Calculated properties

Compound	Symmetry	Case	Functional	Remark	Mean atomic volume [Å³/atom]	measured
ZnMgSSe	P4̄m2	+3% isotropic strain within the (001) plane	r2SCAN+D4	-	22.9	-
MoCl₃	R3̄c	-	DFT (PBEsol)	not the ground state	21.7	MoCl3 (C2/c): volume 22.32 Å³/atom (diffraction)
TeO₂	C2	-	PET-OMAD-S+D3(BJ) (machine-learned potential)	doubtful: it relaxed to a cell whose proportions differ from the given one's by over 8%	14.2	TeO2 (P41212): volume 14.70 Å³/atom (diffraction)
Sn₅GeSi₄	Imm2	-	PET-MAD-S 1.6 (machine-learned potential)	-	27.5	-
Sn2GeSiO8	C2/m	-	PET-OMAD-S (machine-learned potential)	-	10.3	-
macedonite (TiPbO₃)	-	-2.4% [100] uniaxial strain	MS-B86bl	-	14.0	unstrained TiPbO3 (P4mm): volume 12.66 Å³/atom (90 K, diffraction)
MgCd2ZnTe4	P-42m	-	DFT (PBEsol)	-	32.3	-
Zn₂CdMgO₄	Cmmm	-	SevenNet-0 (machine-learned potential)	-	10.9	-
SrHSCl	P63mc	-	DFT (PBEsol)	-	26.3	-
V₂S₅	P2₁/m	-	rVV10	-	20.8	-
Au₃Cu₃As₂	Fmmm	-	optB88-vdW	-	27.3	-
CaF2-type CoSi₂	-	-	DFT-LDA	-	12.2	volume 12.87 Å³/atom (diffraction)
Zn₂K₂RbCsO₄	Amm2	-	DFT (PBEsol)	-	22.3	-
AlGaRb₂O₄	I4̄	-	TM	-	15.8	-
Ir₃Ru₂NiSc₆	C2/m	+2% [010] uniaxial strain	DFT (PBEsol)	-	16.1	-
Rb₄SSe	R3̄m	-	PET-OMAD-S+D3(BJ) (machine-learned potential)	-	37.5	-